First-principles data

[GGA-PBEsol] MnCo3 [R-3m, rhombohedral]: mean atomic volume = 11.0 Å³/atom
[PET-OMAD-S (machine-learned potential)] HfPtSi [Pnma], +2% biaxial strain in the (001) plane: mean atomic volume = 16.2 Å³/atom; vs expt.: unstrained HfPtSi (Pnma): volume = 15.91 Å³/atom (diffraction)
[r²SCAN] Ga4Al2N3As3 [P3m1, trigonal], -1% isotropic strain within the (0001) plane: mean atomic volume = 16.1 Å³/atom
[r²SCAN] Lu2Si2O7 [Fd-3m], +1% uniaxial strain along [110]: mean atomic volume = 9.9 Å³/atom; vs expt.: unstrained Lu2Si2O7 (C2/m): volume = 12.51 Å³/atom (293 K, diffraction)
[MEAM (force field)] Zr [Ibam, orthorhombic]: mean atomic volume = 23.3 Å³/atom; vs expt.: Zr (Im-3m): volume = 23.72 Å³/atom (diffraction)
[GGA-PBEsol] MoNbTi2O8 [C2/m, monoclinic], P = 4 GPa: mean atomic volume = 10.7 Å³/atom
[PBE+D2] Sc2Ge2S5 [P-3m1]: mean atomic volume = 20.4 Å³/atom
[DFT-LDA] Ga2AsBi [P-4m2, tetragonal], P = 0.5 GPa: mean atomic volume = 21.7 Å³/atom
[r²SCAN] alpha-V2O5, +1.5% isotropic strain within the (100) plane: mean atomic volume = 12.8 Å³/atom; vs expt.: unstrained V2O5 (Pmmn): volume = 12.65 Å³/atom (diffraction)
[PET-MAD-S 1.6 (machine-learned potential)] As [R-3m, rhombohedral]: mean atomic volume = 20.0 Å³/atom; vs expt.: As (Cmce): volume = 22.13 Å³/atom (diffraction)
[GGA-PBE] Li3Pt [Fm-3m, cubic]: mean atomic volume = 14.2 Å³/atom
[r²SCAN] Ge2SiC [Cm, monoclinic]: mean atomic volume = 16.1 Å³/atom
[MACE-MPA-0 (machine-learned potential)] Cd2Zn2S3Se [P3m1]: mean atomic volume = 24.1 Å³/atom
[SevenNet-0 (machine-learned potential)] BaFeO3 [P63/mmc]: mean atomic volume = 14.4 Å³/atom; vs expt.: BaFeO3 (R3m): volume = 13.08 Å³/atom (293 K, diffraction)
[rev-vdW-DF2] Hf2MoS3Te3 [Cm]: mean atomic volume = 23.7 Å³/atom
[rev-vdW-DF2] ZnPbO2 [P4mm, tetragonal], uniaxial strain ε = -3% along [100]: mean atomic volume = 16.3 Å³/atom